Zn5SeTe4 (I-4m2, No. 119) by DFT (LDA) => hole effective mass mh* harmonically averaged over directions 0.171 mₑ
Au5Zn (P-62m, No. 189), uniaxially strained by -1% along [0001] by PET-OMat-S (machine-learned potential) => strain energy 0.497 meV/atom, uniaxial tensile stress (negative in compression) -0.908 GPa
AlB2-type ZrB2 (P6/mmm), -2% uniaxial strain along [0001] by DFT-r2SCAN => lattice parameter a 3.180 Å, c-axis length 3.481 Å, mass per unit volume 6.148 g/cm³, nearest-neighbor distance averaged over all atoms 2.067 Å, min. Zr–1NN distance 2.530 Å, distance from Zr to its farthest first-shell neighbor 2.530 Å; vs lab value: unstrained ZrB2 (AlB2-type hexagonal (C32), P6/mmm): a = 3.167, c = 3.531 Å (ceramic, X-ray diffraction); unstrained ZrB2 (P6/mmm): density = 6.17 g/cm³ (ceramic, hot-pressed)
TiPt2Al (P4/mmm, No. 123) by DFT-r2SCAN => average volume per atom 14.8 Å^3/atom
C13H6F3I2N (P212121), at 6 GPa by B1WC => calculated bandgap 2.58 eV
SnSeTe (I212121, No. 24) by DFT-HSE06 => formation enthalpy -0.26 eV/atom
BiSbSeTe2 (C2, No. 5) by DFT-PBEsol => min. Te–1NN distance 2.905 Å, distance from Te to its farthest first-shell neighbor 3.124 Å
FeO4 (C2/c, No. 15), external pressure of 1.5 GPa by ωB97X => photon energy at which the absorption coefficient reaches 10 μm⁻¹ 6.657 eV, reflectance (589 nm) 14.51 %, n at 589 nm 2.230, imaginary part of the refractive index at 589 nm 0.000, n at 193 nm 3.241, imaginary part of the refractive index at 193 nm 0.001
LuFeGe2 (Cmcm, No. 63), -3% (001) biaxial strain by DFT-r2SCAN => lattice parameter a 3.929 Å, lattice parameter b 16.30 Å, c-axis length 4.216 Å, mass per unit volume 9.254 g/cm³, nearest-neighbor distance averaged over all atoms 2.430 Å, min. Lu–1NN distance 2.968 Å
MnFeCoNi5 (P4/mmm, No. 123) by PET-OMat-S (machine-learned potential) (remark: without LO-TO splitting) => highest Γ-point phonon frequency 284 cm-1
LaMnNP (P4/nmm, No. 129), spin-unpolarized by DFT-PBEsol => lattice parameter a 3.789 Å, c-axis length 8.022 Å, mass per unit volume 6.885 g/cm³, nearest-neighbor distance averaged over all atoms 2.040 Å
HfSn2S2Te2Se2 (C2/m) by rev-vdW-DF2 => mass per unit volume 5.962 g/cm³, nearest-neighbor distance averaged over all atoms 2.692 Å, lattice parameter a 14.16 Å, lattice parameter b 3.742 Å, c-axis length 9.800 Å, conventional unit-cell parameter β 106.7 °
C12H4Cl4S4 (P21/c, No. 14), external pressure of 4 GPa by r2SCAN+D3(BJ) => average volume per atom 12.4 Å^3/atom; vs lab value: C12H4Cl4S4 (P21/c) at ambient pressure: volume = 14.94 Å³/atom (123 K, diffraction)
CrTlF6 (R-3, No. 148) by DFT-HSE06 => largest single-site spin moment (m_max) 1.128 μ_B
Ag2InAsSe4 (I-4, No. 82), lattice fixed to that of Ag2InAsTe4 by DFT-HSE06 => calculated bandgap 1.27 eV
Co2In (C2/m) by PBEsol+SOC => density of states within about 0.2 eV of the Fermi energy 1.086 states/eV per atom, largest single-site spin moment (m_max) 1.578 μ_B, max. abs. orbital moment on a single atom 0.079 μ_B